Computed values

GaAl2As3 (space group P63mc), (10-10) surface, 3.5 Å film
functional: GW (G0W0 from r2SCAN)
calculated direct gap Eg,dir: 3.880 eV

Cd2HgTe3, thin (100)-oriented layer, about 14 Å thick ({11-20} on the underlying hexagonal axes), with Se for the outermost Te
functional: HSE
calculated direct gap Eg,dir: 1.642 eV

CaPSe3 (space group P2_1/c)
functional: GGA-PBEsol
calculated direct gap Eg,dir: 2.109 eV

MgCuInTe3 (space group Cm), (010) slab, 4.4 Å film
functional: HSE03
calculated direct gap Eg,dir: 2.112 eV

RaCd2Sb2 (space group P-3m1), (11-20) surface, 12.0 Å film
functional: r²SCAN
calculated direct gap Eg,dir: 0.730 eV

SnZnS2 (space group Cm), sheet, 1 layer
functional: r2SCAN+D3(BJ)-ATM+SOC
calculated direct gap Eg,dir: 2.727 eV

SnBr2 (space group P-3m1)
functional: MS2
calculated direct gap Eg,dir: 2.198 eV
observed: SnBr2 (Pnma): band gap = 3.5 eV (single crystal, 300 K, optical absorption)

LiAlSe2 (space group I-42d), (110) surface, 6.2 Å film
functional: HSE
calculated direct gap Eg,dir: 3.333 eV
observed: bulk LiAlSe2 (Pna21): band gap = 3.6 eV (powder, optical band gap)

Sn3ZnO4 (space group Amm2), free-standing 2D crystal, 1 layer
functional: r²SCAN
calculated direct gap Eg,dir: 2.953 eV

InRhF6 (space group C2/m), free-standing 2D crystal, 2 layers
functional: HSE06+D3
calculated direct gap Eg,dir: 4.038 eV
orientationally averaged effective hole mass (harmonic average): 4.668 mₑ

Cd2ZnSeTe2 (space group Cmc2_1)
functional: HSE
calculated direct gap Eg,dir: 1.667 eV

BaAs3 (space group P21/c)
functional: GW (G0W0 from r2SCAN)
calculated direct gap Eg,dir: 1.868 eV

PbCd4Te5 (space group Imm2), (100) slab, 9.2 Å film
functional: GGA-PBEsol
calculated direct gap Eg,dir: 1.355 eV

alpha-OsP4
functional: HISS
calculated direct gap Eg,dir: 2.111 eV
observed: OsP4 (h, triclinic, P-1): band gap = 0.6 eV (powder, 450 to 500 K, thermal gap, twice the resistivity activation energy, resistivity vs temperature)

Sn3GeSi2 (space group Cm), (010) surface, 6.4 Å film, hydrogen-capped
functional: HISS
calculated direct gap Eg,dir: 2.163 eV

CsHgBrI2 (space group P2_1/m), (100) slab, 7.8 Å film
functional: LDA
calculated direct gap Eg,dir: 2.530 eV